| Crystal | Symmetry | System | Functional | Remark | Result | experiment |
|---|---|---|---|---|---|---|
| monoclinic Al2 Te3 | P21/c | - | r²SCAN+rVV10 | - | magnetic moment 0.00 Bohr magnetons per atom | - |
| triclinic BaFe2O3(OH)2·7H2O | P-1 | - | r²SCAN+U+rVV10 | - | largest atomic magnetic moment 3.70 μB; saturation magnetization 0.00 T; energetic preference for ferromagnetism over the lowest-lying alternative ordering -237 meV per magnetic atom | - |
| tetragonal Be2 Cu1 Ga1 Se4 | I-4 | - | DFT-r2SCAN | - | magnetic moment 0.00 Bohr magnetons per atom | - |
| monoclinic Al2 Hf1 Se5 | P21/m | - | r²SCAN+rVV10 | - | mean atomic volume 26.2 A^3/atom | - |
| monoclinic P5 Pd3 Ru1 | Cc | - | r²SCAN+rVV10 | - | enthalpy of formation -0.48 eV per atom | - |
| Mn3CoP3 | Cmc21 | - | r²SCAN+rVV10 | - | mean atomic volume 12.9 A^3/atom | - |
| orthorhombic Cl2 Cr1 H1 O1 | Fddd | - | r²SCAN+U | - | largest atomic magnetic moment 2.43 μB; saturation magnetization 0.00 T; energetic preference for ferromagnetism over the lowest-lying alternative ordering -6 meV per magnetic atom | - |
| tetragonal Fe2 Hf1 Pt5 | P4/mmm | - | DFT-r2SCAN | the magnetic order is undecided | largest atomic magnetic moment 3.40 μB; saturation magnetization 0.72 T; modulus of the electron spin polarization P(EF) 67 % | - |
| LiGaO2 | Pna21 | - | r²SCANh | - | computed energy band gap 4.90 eV | optical gap 5.6 eV (at an unstated temperature, on a sample made by ion exchange) |
| triclinic Gd1 O4 Zr1 | P-1 | - | DFT-r2SCAN | - | enthalpy of formation -3.37 eV per atom | - |
| triclinic Ag1 Bi1 O4 Ru1 | P-1 | - | r²SCAN+rVV10 | - | magnetic moment 0.02 Bohr magnetons per atom | - |
| tetragonal Ni4 P3 | P4/mmm | no spin | r²SCAN+rVV10 | - | enthalpy of formation -0.45 eV per atom | - |
| Cr2NbO6 | Pbcn | - | r²SCAN+U | - | density ρ 5.30 g/cc; signed distance to the hull of all other phases (positive above) 16 meV per atom; electronic DOS g(EF) 0.26 per eV per atom | - |
| orthorhombic C2 Hf1 Zr3 | Cmmm | - | DFT-r2SCAN | - | magnetic moment 0.00 Bohr magnetons per atom | - |
| FeCoAl4 | C2/m | - | DFT-r2SCAN | - | density ρ 4.90 g/cc; signed distance to the hull of all other phases (positive above) 11 meV per atom; cohesive energy 4.29 eV per atom; electronic DOS g(EF) 0.15 per eV per atom | - |
| TeSeO6 | R-3 | - | r²SCAN+rVV10 | - | mean atomic volume 10.3 A^3/atom | - |
| (114)-oriented tetragonal Be6 P2 S1 Si1 surface | P-4m2 | - | r²SCAN+rVV10 | - | specific surface energy 0.93 J m⁻² | - |
| Zr2AgSi | I4/mcm | - | DFT-r2SCAN | the magnetic order is undecided | magnetic moment 0.12 Bohr magnetons per atom | - |
| rhombohedral Ca6 Li1 Ni3 O12 | R-3 | - | DFT-r2SCAN | - | density ρ 4.18 g/cc; signed distance to the hull of all other phases (positive above) 8 meV per atom; cohesive energy 5.15 eV per atom | - |
| triclinic Bi2 O11 Ra6 | P1 | - | DFT-HSE06 | - | computed min. direct gap 3.00 eV | - |
| cubic Co2 Mn1 W1 | Fm-3m | - | DFT-r2SCAN | - | magnetic moment 1.67 Bohr magnetons per atom | - |
| tetragonal Ac3 Ba1 Mn4 O12 | I4/mmm | - | DFT-r2SCAN | - | mean atomic volume 12.3 A^3/atom | - |
| Tc4Os3Al | P-1 | - | DFT-r2SCAN | - | enthalpy of formation -0.17 eV per atom | - |
| rhombohedral Ni1 O3 Sn1 | R-3 | - | r²SCAN+U | - | bulk modulus B 183 GPa | - |
| Ag2Th2N2TeSe | P4mm | (103) surface | DFT-r2SCAN | may be polar | specific surface energy 0.85 J m⁻² | - |
| Co7Al6 | I4/mmm | double counting: fixed, bands: pbesol, kelvin: 600 | PBEsol+DMFT at 600 K with a fixed double counting | - | relative DMFT spectral weight of the magnetic ions at the poorer gap edge (taken as 0 for no gap or a gap set by a wide band) 0.00 % | - |
| rhombohedral O10 S1 Sc2 Se2 Zr5 | R3m | - | DFT-HSE06 | - | computed min. direct gap 2.18 eV; computed E_gap with SO coupling 1.70 eV | - |
| orthorhombic O16 Rh4 Sn1 V3 | Pmm2 | double counting: fixed, bands: pbesol, kelvin: 600 | PBEsol+DMFT at 600 K with a fixed double counting, paramagnetic | - | paramagnetic DMFT band gap 0.0 eV; largest long-lived local moment of the paramagnet along a single axis from dynamical mean-field theory 0.51 μB; largest single-axis instantaneous local moment from dynamical mean-field theory 1.52 μB | - |
| tetragonal Be3 Mn1 | P-4m2 | - | DFT-r2SCAN | - | computed energy band gap 0.00 eV | - |
| (013)-oriented orthorhombic Ge1 Sn4 surface | Imma | - | DFT-r2SCAN | - | work function 4.45 eV | - |
| orthorhombic Mo1 N2 Sn1 | Pca21 | - | r²SCAN+rVV10 | - | signed distance to the hull of all other phases (positive above) 37 meV per atom; electronic DOS g(EF) 0.05 per eV per atom | - |
| orthorhombic Be10 O16 Si3 | Pmn21 | temperature: 300 | Boltzmann equation in PET-MAD, on a structure that the potential relaxed and DFT didn't | - | mean lattice thermal conductivity κL at 300 K (BTE, machine learning potential) 72.54 W/m-K; BTE-calculated κ_latt in the direction of easiest heat flow at 300 K (ML interatomic potential) 96.08 W/m-K; κL along the lowest-κ direction at 300 K (MLIP, BTE) 60.44 W/m-K; lattice thermal conductivity anisotropy ratio κ_max/κ_min at 300 K (BTE, machine-learned potential) 1.59; average lattice thermal conductivity without isotope scattering at 300 K from the Boltzmann transport equation with a machine-learned interatomic potential 73.30 W/m-K; average phonon linewidth-to-frequency ratio at 300 K from the Boltzmann transport equation with a machine-learned interatomic potential 0.28 % | - |